InSbSeTe2 in Imm2
functional: SevenNet-l3i5 (machine-learned potential)
volume: 30.4 Å³/atom

Al3Ga3As4P2 in Cm
functional: PET-OMAD-S+D3(BJ) (machine-learned potential)
energy of formation: -0.35 eV/atom

ZrS2 in Fm-3m
functional: SevenNet-l3i5 (machine-learned potential)
lowest optical phonon at the zone centre (negative if imaginary): 186.7 cm⁻¹

NbMoN2 in P-3m1
functional: r2SCAN meta-GGA
density of states within about 0.2 eV of the Fermi level: 0.372 states/eV per atom

Ba3ZrSn2O9 in Pmmm, on the lattice of Ba3ZrTi2O9
functional: r2SCAN+rVV10
calculated band gap: 2.57 eV

SnSi2O6 in C222
functional: DFT (PBEsol)
volume: 16.3 Å³/atom

hexagonal Na3Sb in P63/mmc
functional: DFT (PBEsol)
hole mass (harmonic mean over directions): 0.190 m_e

Ta2Mo3Co3 in Amm2
functional: WC
density of states within about 0.2 eV of the Fermi level: 1.272 states/eV per atom

AgCoSn in I4/mmm
functional: DFT (PBEsol)
net moment: 0.17 μB/atom

InPO4 in Pnma
functional: r2SCAN meta-GGA
lattice constant a: 8.926 Å
lattice constant b: 6.927 Å
lattice constant c: 4.827 Å
density: 4.669 g/cm³
mean distance to the nearest neighbour: 1.621 Å
shortest distance from In to its first shell of neighbours: 2.062 Å
lab value: InPO4 (orthorhombic, Cmcm): density 4.828 g/cm³

PdO2 in Fm-3m
functional: DFT (PBEsol)
energy of formation: -0.20 eV/atom

Fe2Pt3Ni3 in P4mm
functional: DFT (PBEsol)
volume: 12.6 Å³/atom

Zr2HfSe6 in I4/mmm, at 6 GPa
functional: DFT (PBEsol)
density of states within about 0.2 eV of the Fermi level: 0.533 states/eV per atom

SnGeSi4O12 in C2
functional: DFT (PBEsol)
energy of formation: -2.39 eV/atom

zinc-blende GaN in F-43m
functional: revTPSS
energy relative to the wurtzite structure: 6.95 meV/atom

cubic SnO2 in Pa-3
functional: PET-MAD-S 1.6+D3(BJ) (machine-learned potential)
shear modulus (Hill average): 118.7 GPa
Young's modulus (Hill average): 303.9 GPa
elastic constant C11: 375.1 GPa
elastic constant C12: 157.6 GPa
elastic constant C44: 125.9 GPa
Poisson's ratio (Hill average): 0.280
lab value: SnO2 (P42/mnm): Young's modulus 263 GPa (298 K), Poisson's ratio 0.29 (single crystal, Voigt-Reuss-Hill average of ultrasonic elastic constants); SnO2 (cassiterite (rutile structure), P42/mnm): shear modulus 101.8 GPa (298 K, isotropic average)

In3AlN4 in Pm, -1.5% uniaxial strain along [010]
functional: DFT (PBE)
lattice constant a: 5.618 Å
lattice constant b: 3.393 Å
lattice constant c: 6.043 Å
density: 6.162 g/cm³
mean distance to the nearest neighbour: 2.034 Å
shortest distance from In to its first shell of neighbours: 2.128 Å

HfMoSe4 in P2/m
functional: LDA (VWN)
density of states within about 0.2 eV of the Fermi level: 0.590 states/eV per atom

Si7C in P-43m, +3% uniaxial strain along [001]
functional: PET-OMAD-S (machine-learned potential)
volume: 17.4 Å³/atom

In4AlP5 in Imm2, at 4 GPa
functional: DFT (PBEsol)
volume: 23.4 Å³/atom

WReTe4 in P-6m2
functional: rev-vdW-DF2
energy of formation: 0.09 eV/atom

wurtzite ZnTe in P63mc
functional: DFT (PBEsol)
remark: without LO-TO splitting
top optical phonon: 187 cm-1
lab value: ZnTe (zinc blende, F-43m): highest zone-centre phonon 177 cm⁻¹ (single crystal, 300 K, off-resonance Raman)

ZnSnO2 in P4mm
functional: MACE-MPA-0+D3(BJ) (machine-learned potential)
remark: doubtful: the cell is unstable against strain in DFT
elastic constant C11: 101.2 GPa
elastic constant C12: 63.92 GPa
elastic constant C13: 6.48 GPa
elastic constant C33: 17.61 GPa
elastic constant C44: -1.99 GPa

LaCo2As2 in I4/mmm, +3% biaxial strain in the (001) plane
functional: DFT-LDA
remark: doubtful: it includes the strain energy of another functional's geometry
energy relative to the unstrained cell: 27.25 meV/atom